When W₂Ti (P6₃/mmc, No. 194) is calculated with DFT (r2SCAN), the cell volume per atom is 17.2 Å³/atom. We ran r2SCAN+rVV10 on Sn₆Pb₂Se₇S (Cm, No. 8) (under biaxial strain of -2% in the (010) plane) and found that its cell volume per atom is 26.2 Å³/atom. We ran hybrid DFT (HSE06) on CuInSbSe4 (Imma) (on the lattice of CuInSbS4) and found that its DOS near EF (about ±0.4 eV) is 0.195 states/eV per atom. We ran DFT-LDA on trigonal Te (P3121) and found that its cell volume per atom is 31.0 Å³/atom. Experimentally, it has a volume of 33.94 Å³/atom (diffraction). We ran DFT (PBEsol) on LaYAl2O6 (Pmma) (Pmma order with 33% unlike pairs) and found that its formation energy per atom is -3.40 eV per atom. When Al₂CuTi (P4/mmm, No. 123) is calculated with RPA@r2SCAN, the formation energy per atom is -0.32 eV per atom. When Cr3Pd (Pm-3n) is calculated with AM05 (remark: doubtful: it includes the strain energy of another functional's geometry), the formation energy per atom is 0.21 eV per atom. When Zr₃SeTe₅ (P3m1, No. 156) is calculated with HSE12s, the DOS near EF (about ±0.2 eV) is 0.173 states/eV per atom. We ran DFT (PBEsol) on Na2TlFeO4 (P2/m) and found that its net spin moment is 0.00 μB per atom. We ran PET-OMat-S (machine-learned potential) on IrGe₄ (P3₁21, No. 152) (under biaxial strain of -4.5% in the (0001) plane, other dimensions fixed) and found that its total energy per atom referenced to zero strain is 65.18 meV/atom and its direction-averaged in-plane stress σip (positive for tension) is -14.27 GPa. When Ga₄AlSb₃As₂ (R3m, No. 160) is calculated with PET-OMat-S (machine-learned potential), the bulk modulus B is 49 GPa. We ran LAK on In₂LiF₆ (P321, No. 150) (remark: doubtful: it includes the strain energy of another functional's geometry) and found that its formation energy per atom is -2.83 eV per atom.